- CaPd2Al (Pmmn): HSE06 hybrid DFT (remark: doubtful) N(E) within ~0.2 eV of E_F 0.340 states/eV per atom
- Cd2SiGeP4 (I-4): OFR2 electron effective mass 0.26 m₀
- CrS (P63/mmc), with the lattice vectors of CrSe: BEEF-vdW N(E) within ~0.2 eV of E_F 0.466 states/eV per atom, average electron speed at the Fermi level 2.723 10⁵ m/s, spin polarization ratio near the Fermi energy 99.99 %, maximum spin magnetic moment on a single atom 3.805 Bohr magnetons [lab value: unstrained CrS (monoclinic, C2/c): ordered moment 3.4 μB (for Cr, neutron diffraction)]
- TiMoInC (P-6m2): PET-OMAD-S (machine-learned potential) (remark: without LO-TO splitting) highest phonon wavenumber at q = 0 (without LO–TO splitting) 674 cm-1
- V3Mo3Al2C4 (P3m1), with the lattice vectors of Ta3Mo3Al2C4: GGA-PBEsol N(E) within ~0.4 eV of E_F 0.753 states/eV per atom
- ordered Ti0.5Hf0.5 (Pmma): GGA-PBEsol crystal density 9.796 g/cm³, average nearest-neighbor distance ⟨d_NN⟩ 2.949 Å, lattice parameter along the a axis 4.783 Å, b-axis length 3.066 Å, unit cell dimension c 5.233 Å, mean bond length between the Hf site and its 14 nearest neighbours 3.172 Å
- β-Ag2CdI4 (I-42m), (100) plane strained biaxially by +2.4%: r2SCAN+D4 mean atomic volume 37.8 Å^3/atom
- MgCdHg4Te6 (P3m1), +1% biaxial strain in the (0001) plane: GGA-PBEsol mean atomic volume 34.7 Å^3/atom
- Cd4SnSe5 (I4/mmm), -2% uniaxial deformation along [110]: HSE06 hybrid DFT mean atomic volume 23.6 Å^3/atom
- BaPt3P (P4mm): DFT-LDA heat of formation -0.80 eV per atom
- AgAlSe2 (R-3m): HSE06 hybrid DFT calculated E_gap 1.67 eV [lab value: AgAlSe2 (I-42d): band gap 2.5 eV]
- Zn3CdTe4 (Amm2): GGA-PBEsol mean atomic volume 31.0 Å^3/atom